Calculations on cadmium chloride [P3̄1m, no. 162] with r²SCAN+D4 yield a formation energy per atom of -1.39 eV per atom. Experimentally, CdCl2 (C19, R-3m) has a formation enthalpy of -389 kJ/mol (298 K).
Calculations on CeCo4In [R3m] with r2SCAN yield a formation energy per atom of -0.04 eV per atom.
Calculations on HfPd₃ [Pm3̄m, no. 221] with r2SCAN yield a formation energy per atom of -0.86 eV per atom. In the lab, HfPd3 (P63/mmc) shows a formation enthalpy of -354 kJ/mol.
With r²SCAN+rVV10, we obtain for CsLuO2 [P21/m] a formation energy per atom of -2.90 eV per atom.
Calculations on cesium magnesium bromide [P6₃/mmc, no. 194] with r²SCAN+rVV10 yield a formation energy per atom of -1.91 eV per atom.
Calculations on Ac₂AsScSi [P4/nmm, no. 129] with r2SCAN yield a formation energy per atom of -1.05 eV per atom.
With r²SCAN+rVV10, we obtain for Cs₂I₆NaSb [P2₁/c, no. 14] a formation energy per atom of -1.17 eV per atom.
With PBE, we obtain for B₄NiSc [Cmmm, no. 65] a formation energy per atom of -0.56 eV per atom.